Calculations on KCuC2 [#123] with HSE06 hybrid DFT (remark: without LO-TO splitting) yield a highest Γ-point phonon frequency of 2035 cm⁻¹. In the lab, KCuC2 (P42/mmc) shows a highest zone-centre phonon of 1959 cm⁻¹ (powder, Raman).